[r2SCAN] ordered InP0.4Sb0.6 (Immm): volume = 25.2 Å^3/atom
[LDA] ordered Sc0.5Ga0.5N (P3m1), under 6 GPa: volume = 12.1 Å^3/atom
[r²SCAN+rVV10] WIr4 (I4/m): volume = 14.4 Å^3/atom
[CHGNet 0.3.0 (machine-learned potential)] palmierite-type strontium orthovanadate: volume = 14.7 Å^3/atom; vs measured: volume = 14.10 Å³/atom (diffraction)
[PBEsol] TaIr3Al2 (P4/mmm), under 20 GPa: volume = 13.2 Å^3/atom
[OFR2] AsTe (Fm-3m), uniaxially strained by -1% along [001]: volume = 24.9 Å^3/atom
[r²SCAN+rVV10] Ti6CoAg (I4/mmm): volume = 15.8 Å^3/atom
[HSE06] Pd2AgCu3 (I4/mmm): volume = 13.9 Å^3/atom
[PET-OMat-S (machine-learned potential)] Rb2AgF5 (P4/mmm), uniaxially strained by -1.5% along [100]: volume = 20.9 Å^3/atom
[vdW-DF-cx] Ir7Hg (Fm-3m), -1.5% isotropic strain within the (111) plane: volume = 14.4 Å^3/atom
[BLYP] V2MoFe (Fm-3m): volume = 13.6 Å^3/atom
[r2SCAN] NbWCN (Pm), -1% isotropic strain within the (001) plane: volume = 12.7 Å^3/atom
[r²SCAN+D4] In2Al4N5Sb (P3m1): volume = 14.6 Å^3/atom
[rVV10] C22H16N2 (P21/c), under 2 GPa: volume = 8.8 Å^3/atom; vs measured: C22H16N2 (P21/c) at ambient pressure: volume = 10.29 Å³/atom (120 K, diffraction)
[PBEsol] Ti3MoAl2 (P4/mmm), at 2 GPa: volume = 15.5 Å^3/atom
[r²SCAN+D3(BJ)] Zr2PtS6 (C2/m), under 6 GPa: volume = 18.9 Å^3/atom